| formula | space group | system | method | remark | result | experiment |
|---|---|---|---|---|---|---|
| altaite (PbTe) | - | - | GFN1-xTB (tight binding) | - | mean atomic volume 30 A^3/atom | volume = 33.61 Å³/atom (298 K, diffraction) |
| Ta₂PdS₃Te₃ | - | two-dimensional structure | DFT (PBEsol) | - | average DOS within approximately ±0.4 eV of the Fermi level 0.252 states/eV per atom | - |
| GeS | - | two-dimensional structure | DFT-LDA | - | E_vac − E_CBM 3.9 eV | - |
| ordered W₀.₅Mo₀.₅Te₂ | P2₁/m, #11 | Se_Te (site 3 of 4), 1 in every 16 substituted | PBE+D3(BJ) | - | average DOS within approximately ±0.4 eV of the Fermi level 0.329 states/eV per atom | - |
| InSbSeTe₂ | R3m, #160 | two-dimensional structure, 1 monolayer | PBE+D3(BJ) | doubtful | E_vac − E_CBM 4.3 eV | - |
| (110)-oriented TaC surface | F-43m, #216 | film 15.3 angstroms in thickness | DFT-LDA | - | calculated VBM–CBM gap 0.0 eV | - |
| AlInSe₃ | R3c, #161 | - | DFT (PBE) | - | mean atomic volume 24 A^3/atom | - |
| Ti2PtNiSi2 | Pmn21 | (100) surface, 5.6 Å film | DFT (PBEsol) | - | surface energy σ 2.7 J/m2 | - |